Calculated properties

Sc3TaO7 (C2221), under biaxial strain of +2% in the (001) plane, other dimensions fixed | DFT (PBE) | harmonic average of the effective mass of holes over crystal directions 1.551 m0 | strain energy Es 8.462 meV/atom | ⟨σ∥⟩ (tension positive) 5.794 GPa
orthorhombic TlI | GW (G₀W₀@PBE) | calculated electronic band gap 3.0 eV [observed: band gap 2.8 eV]
ReSeTe, sheet | DFT (PBEsol) | lowest zone-centre optic mode frequency (negative when imaginary) 102.5 cm-1
PdNiGeSi (Pmn21) | PET-OMat-S (machine-learned potential) | enthalpy of formation -0.4 eV per atom
1T-SnSe2, -1.5% axial strain in the [1-100] direction | PBE+D3(BJ) (remark: without LO-TO splitting) | highest-frequency Γ mode without LO–TO splitting 244 cm-1
MnTe2 (Pa-3), -1.5% biaxial strain in the (110) plane | DFT (PBE) | volume 24 Å³ per atom [observed: unstrained MnTe2 (Pa-3): volume 27.89 Å³/atom (diffraction)]
Ti2CoCu (P4/mmm) | DFT (PBEsol) | lattice parameter a 2.931 Å | lattice parameter c 6.194 Å | ρ_calc 6.808 g cm⁻³ | average nearest-neighbor distance 2.565 Å
NbWTa2Ge8 (Pmmm) | PBE+rVV10L | calculated electronic band gap 0.0 eV
half-Heusler TiNiSi, (110) biaxial strain, ε = -3.6% | DFT (PBE) | volume 14 Å³ per atom [observed: unstrained TiNiSi (Pnma): volume 13.19 Å³/atom (diffraction)]
Na4AgAlSn2 (C2/m) | DFT-LDA | calculated electronic band gap 0.0 eV
Pb2ZnSe2Te (Immm) | DFT (PBEsol) | enthalpy of formation -0.4 eV per atom
ordered FeCo2In0.5Al0.5 (R-3m) | SCAN | largest on-site spin moment 2.940 μ_B
YInN2 (P4/mmm) | DFT (PBE) | volume 14 Å³ per atom
CoPdNi2 (C2/m), +2% uniaxial deformation along [100], cell otherwise fixed | PET-OMat-S (machine-learned potential) | strain energy Es 4.616 meV/atom | applied uniaxial stress (σ > 0 for tension) 6.031 GPa
PtZnGe2 (P-3m1) | PET-OMAD-S (machine-learned potential) | volume 18 Å³ per atom
Li2BiAsF12 (P-1) | r2SCAN meta-GGA (remark: doubtful) | harmonic average of the effective mass of holes over crystal directions 8.544 m0